intermetallic Ag₄Li₂InGa (space group P4/mmm) by HSE06 (remark: without LO-TO splitting) -> top zone-centre optical mode 331 cm-1
lithium indium sulfide LiInS₂ (space group P3m1) by AM05 (remark: without LO-TO splitting) -> top zone-centre optical mode 381 cm-1; vs measured: LiInS2 (Pna21): highest zone-centre phonon 400 cm⁻¹ (at room temperature, by infrared reflectivity, on a single crystal)